Computed values

Compound	Symmetry	Functional	Cell volume per atom [Å3/atom]	measured
cubic Ca-Y-Al compound CaYAl₄	F4̄3m, No. 216	r2SCAN	20.6	-
monoclinic hafnium carbide Hf₄C₃	C2/c, No. 15	r2SCAN	14.3	-
L12 AuPd₃	-	OFR2	15.2	-
tetragonal barium strontium scandium oxide Ba₂₃Sr₈ScO₃₂	P4/mmm, No. 123	r2SCAN0	19.7	-
monoclinic iron gallium selenide Fe₂Ga₂Se₅	C2/m, No. 12	r2SCAN+rVV10	22.0	-
orthorhombic Dy-Cu-Sn compound Dy₃Cu₄Sn₄	Immm, No. 71	r2SCAN	20.4	-
tetragonal copper magnesium oxide Cu₂MgO₄	I4₁/amd, No. 141	r2SCAN	11.2	-
LuCo2	P63/mmc	r2SCAN	14.8	LuCo2 (Fd-3m): volume 15.06 Å³/atom (diffraction)